DFT results

| Formula | Symmetry | System | Functional | Remark | Result | expt. |
|---|---|---|---|---|---|---|
| monoclinic ScAgBr4 | P2/m | -1.6% strain applied along the [001] axis | vdW-DF-C09 | - | mean atomic volume 27 A^3/atom | - |
| tetragonal InAgO | P-42m | - | SevenNet-0 (machine-learned potential) | - | mean atomic volume 21 A^3/atom | - |
| tetragonal YSi2VO8 | I-4m2 | - | DFT (LDA) | - | hole eff. mass (directional harmonic avg.) 2.319 m0 | - |
| orthorhombic ScGa2N3 | Imm2 | - | DFT (r2SCAN) | - | formation energy per atom -1.0 eV atom⁻¹ | - |
| cubic ordered Sc0.25Al0.75N | Pm-3m | - | GW (G0W0 from PBE) | - | calculated electronic band gap 3.5 eV | - |
| trigonal LAO (LaAlO3) | P3m1 | - | DFT (LDA) | - | hole eff. mass (directional harmonic avg.) 1.129 m0 | - |
| tetragonal scandium niobate (ScNbO4) | P-4m2 | - | DFT-PBE | doubtful: it includes the strain energy of another functional's geometry | formation energy per atom -2.9 eV atom⁻¹ | - |
| WMo3S4Te4 | Pm | -3% biaxial strain in the (001) plane | HSE06@PBE | - | calculated direct band gap 1.318 eV | - |
| CoPtNi2Si4 | Pm | - | DFT (LDA) | - | density of states N(E) averaged over approximately EF ± 0.2 eV 0.266 states/eV per atom | - |
| ordered MoSe0.5Te1.5 | - | 2D sheet | HSE06@PBE | doubtful | E_vac − E_CBM 3.6 eV | - |
| LuOs3B2 | P6/mmm | - | CHGNet 0.3.0 (machine-learned potential) | - | mean atomic volume 13 A^3/atom | volume = 13.16 Å³/atom (diffraction) |
| orthorhombic TaTi3Si3Ge | Pmm2 | under biaxial strain of +2.4% in the (001) plane, other dimensions fixed | DFT-PBEsol | - | density of states N(E) averaged over approximately EF ± 0.2 eV 0.631 states/eV per atom; mean in-plane stress σ∥ (positive = tensile) 6.355 GPa | - |
| orthorhombic ordered PtGe0.5Si0.5 | Pmn2_1 | +1% isotropic strain within the (010) plane | vdW-DF | - | calculated electronic band gap 0.0 eV | - |
| SnZnO2 | P4mm | at 0.5 GPa | PBE+D3(BJ) | - | mean atomic volume 16 A^3/atom | - |
| orthorhombic ordered SnCdSe1.5Te0.5 | Pmmm | constrained to the Sn2Ge2Se3Te lattice | DFT-PBE | - | density of states N(E) averaged over approximately EF ± 0.2 eV 0.188 states/eV per atom | - |
| hexagonal Rh5B4 | P6_3/mmc | under uniaxial strain of -1.5% in the [11-20] direction, other dimensions fixed | DFT-PBEsol | - | strain energy per atom 3.250 meV atom⁻¹; uniaxial stress σ (positive in tension) -6.145 GPa | - |
| monoclinic ordered In0.5Ga0.5Sb0.5As0.5 | Cm | - | DFT-PBE | doubtful: it includes the strain energy of another functional's geometry | formation energy per atom -0.2 eV atom⁻¹ | - |
| tetragonal Cu2SiO4 | I-42m | - | DFT (LDA) | - | formation energy per atom -1.7 eV atom⁻¹ | - |
| Zr2SSe2Te | P3m1 | -1% uniaxial strain along [1-100] | PBE+D3(BJ) | - | mean atomic volume 25 A^3/atom | - |
| rhombohedral NaLaSeTe | R3m | - | HSE06@PBE | - | calculated electronic band gap 2.5 eV | - |
| spinel tin nitride | - | +5.4% shear, axes [110] and [001] | PET-OMat-S (machine-learned potential) | - | strain energy per atom 15.68 meV atom⁻¹; shear stress τ 6.816 GPa | - |
| CsCuI3 | P63/mmc | - | DFT-PBEsol | - | density of states N(E) averaged over approximately EF ± 0.2 eV 0.743 states/eV per atom | - |
| Mo4S3Te5 | Pm | +3% biaxial strain in the (001) plane | PBE+D3(BJ) | - | strain energy per atom 20.94 meV atom⁻¹; mean in-plane stress σ∥ (positive = tensile) 5.068 GPa | - |
| Rh4CoAl3 | P3m1 | - | PET-OMat-S (machine-learned potential) | without LO-TO splitting | highest Γ-point phonon frequency 371 cm⁻¹ | - |
| BiSb3S6 | - | 2D sheet, εyy = +2%, other strain components zero, y in-plane and ⊥ shortest lattice vector | DFT-PBE | - | hole eff. mass (directional harmonic avg.) 5.115 m0; strain energy per atom 0.143 meV atom⁻¹; uniaxial stress (tension positive) 0.102 N/m | - |
| alpha-Ga4GeO8 | - | +6.75% shear, axes [010] and [001] | DFT (LDA) | - | calculated electronic band gap 2.1 eV | - |
| cubic ruthenium monosilicide (RuSi) | P2_13 | constrained to the FeSi lattice | GW (G0W0 from PBE) | doubtful: the step to a band edge, which was taken from another method's bands, may not hold here | calculated electronic band gap 0.4 eV | unstrained RuSi (P213): band gap = 0.26 eV (electrical transport) |
| rhombohedral gallium phosphide (GaP) | R-3m | +0.75% isotropic strain within the (0001) plane | DFT-PBEsol | - | mean atomic volume 20 A^3/atom | unstrained GaP (F-43m): volume = 20.24 Å³/atom (diffraction) |
| Nb4AlC3 MAX phase | - | -2.25% isotropic strain within the (11-20) plane | DFT (r2SCAN) | - | mean atomic volume 13 A^3/atom | - |
| spinel Y2CdSe4 | - | - | DFT-PBE | - | mean atomic volume 29 A^3/atom | - |
| monoclinic ordered ZnS0.75Se0.25 | Pm | +0.75% strain applied along the [001] axis | Stillinger-Weber (force field) | - | mean atomic volume 21 A^3/atom | - |
| ScZr2C3 | I4/mmm | +4.5% biaxial strain in the (110) plane | DFT (LDA) | - | density of states N(E) averaged over approximately EF ± 0.2 eV 0.336 states/eV per atom; strain energy per atom 67.14 meV atom⁻¹; mean in-plane stress σ∥ (positive = tensile) 17.91 GPa | - |